According to rev-vdW-DF2, layered LiVS₂ has a density of states within about 0.2 eV of the Fermi level of 0.428 states/eV per atom and a mean Fermi velocity of 3.004 10⁵ m/s.

According to LDA, Li₃SrInTe₄ (P4̄3m, No. 215) has a calculated band gap of 1.10 eV.

At the WC level, InGaAsBi (Pmm2, No. 25) (remark: doubtful) shows a density of states within about 0.2 eV of the Fermi level of 0.104 states/eV per atom.

According to GGA-PBEsol, Si₃C (P4̄m2, No. 115) (+1.2% isotropic strain within the (001) plane) has a volume of 14.8 Å³/atom.

At the WC level, Sc₂HfO₅ (Cmc2₁, No. 36) (-1.2% uniaxial strain parallel to [100]) shows an energy relative to the unstrained cell of 1.190 meV/atom and a uniaxial stress, positive in tension of -2.388 GPa.

At the GGA-PBEsol level, HfZrN (Cmmm, No. 65) (+2% uniaxial strain parallel to [010]) (remark: without LO-TO splitting) shows a highest zone-center phonon of 563 cm-1.

At the r²SCAN level, Rh₃Si₂Se₂ (R3̄m, No. 166) shows a volume of 16.2 Å³/atom.

According to GW (G0W0 from PBE), TiSiC2 (P63mc) has a calculated smallest direct gap of 1.734 eV.

According to GGA-PBEsol, In₄TeSe₂S (Fmm2, No. 42) (-1% isotropic strain within the (001) plane) has an energy relative to the unstrained cell of 1.121 meV/atom and a mean in-plane stress, positive in tension of -0.673 GPa.

At the r²SCAN level, Sr₂PdO₃ (Immm, No. 71) (+2% [001] uniaxial strain, lateral dimensions fixed) shows a lowest optical phonon at the zone centre (negative if imaginary) of -120.8 cm⁻¹.

At the LDA level, InGaAl₂S₆ (P3̄m1, No. 164) shows a formation energy of -0.90 eV/atom.

According to WC, NbWAl₆ (P4/mmm, No. 123) has a calculated band gap of 0.00 eV.

According to MACE-MPA-0 (machine-learned potential), Sc₅AlN₆ (C2/m, No. 12) (-0.5% uniaxial strain parallel to [100]) has an energy relative to the unstrained cell of 0.310 meV/atom and a uniaxial stress, positive in tension of -1.808 GPa.

According to GGA-PBE, PbZnTe₂ (R3m, No. 160) has a hole mass (harmonic mean over directions) of 0.433 m_e.

At the GGA-PBEsol level, MnCdTe₂ (R3m, No. 160) (FM) shows a lattice constant a of 4.522 Å, a lattice constant c of 21.86 Å, a density of 5.438 g/cm³ and a mean distance to the nearest neighbour of 2.723 Å.

At the r²SCAN level, HfTaSi (Pnma, No. 62) shows a calculated band gap of 0.00 eV.

At the HSE06@PBE level, AlGaO₃ (R3c, No. 161) (-2% isotropic strain within the (112̄0) plane) shows a calculated smallest direct gap of 5.949 eV. In the lab, AlGaO3 (alloy, R-3c) shows a band gap of 6.45 eV (film, XPS energy-loss onset).

At the BLYP level, SrAlSi (P6̄m2, No. 187) (remark: doubtful: it includes the strain energy of another functional's geometry) shows a formation energy of -0.45 eV/atom.

At the GW (G0W0 from LDA) level, ordered HfS₀.₅Se₁.₅ (P3m1, No. 156) shows a calculated band gap of 0.74 eV. As measured, HfS0.5Se1.5 (alloy, P-3m1) has a band gap of 1.35 eV (300 K, optical absorption edge).

At the HSE06@PBE level, In₂GaAlO₆ (Cm, No. 8) shows a calculated smallest direct gap of 3.287 eV.

At the PBEsol+D3 level, Si₂GeO₆ (C222, No. 21) (pressurized to 10 GPa) shows a calculated band gap of 4.86 eV.

According to r²SCAN, ordered RuGe₀.₅Si₀.₅ (P4/mmm, No. 123) (+1% isotropic strain within the (110) plane) has a strain normal to the (110) plane of -1.029 %.

According to LDA, a sheet of WSnSe₄ has a mean distance to the nearest neighbour of 2.543 Å, a height between the outermost atoms of 3.079 Å, a lattice constant a of 3.495 Å, a lattice constant b of 6.785 Å and a mean distance from the W site to its 6 nearest neighbours of 2.521 Å.

At the LDA level, fluorite CdF2 (Fm-3m) shows a Poisson's ratio (Hill average) of 0.373, a longitudinal speed of sound in a polycrystal of 5.177 km/s, a transverse speed of sound in a polycrystal of 2.329 km/s and an elastic Debye temperature of 337.0 K. Experimentally, it has a Poisson's ratio of 0.36 (fluorite, 295 K, Hill average of single-crystal constants, ultrasonic pulse), a longitudinal speed of sound of 4.838 km/s (fluorite, 295 K, Hill average of single-crystal constants, ultrasonic pulse), a transverse speed of sound of 2.274 km/s (fluorite, 295 K, Hill average of single-crystal constants, ultrasonic pulse) and a Debye temperature of 328 K.